Computed values

r2SCAN+U gives LiMnF4 in P2_1/c, No. 14 (at 300 K) a lattice thermal conductivity (a) of 2.5 W/(m K), a lattice thermal conductivity (b) of 2.8 W/(m K) and a lattice thermal conductivity (c) of 3.5 W/(m K).

r2SCAN meta-GGA predicts that In2SnO5 in Cmcm, No. 63 (at 600 K) has a lattice thermal conductivity (a) of 3.9 W/(m K), a lattice thermal conductivity (b) of 3.2 W/(m K) and a lattice thermal conductivity (c) of 5.2 W/(m K).

Experiment gives MoTe2 (P63/mmc) a thermal conductivity of 19 W/(m K) (single crystal, in the basal plane, 300 K, beam-offset TDTR). r2SCAN+rVV10 gives 3R-molybdenum(IV) telluride (at 300 K) a lattice thermal conductivity of 18 W/(m K), an isotopically pure lattice thermal conductivity of 19 W/(m K), a lattice thermal conductivity in 100 nm grains of 8.7 W/(m K), a lattice thermal diffusivity of 12 mm²/s, an isochoric heat capacity of 1.52 MJ/(m³ K) and a heat capacity weighted anharmonic linewidth percent of frequency of 0.41.

r2SCAN meta-GGA predicts that AlCrRhO6 in P4_2nm, No. 102 (at 300 K) has a lattice thermal conductivity (a) of 18 W/(m K), a lattice thermal conductivity (b) of 18 W/(m K) and a lattice thermal conductivity (c) of 24 W/(m K).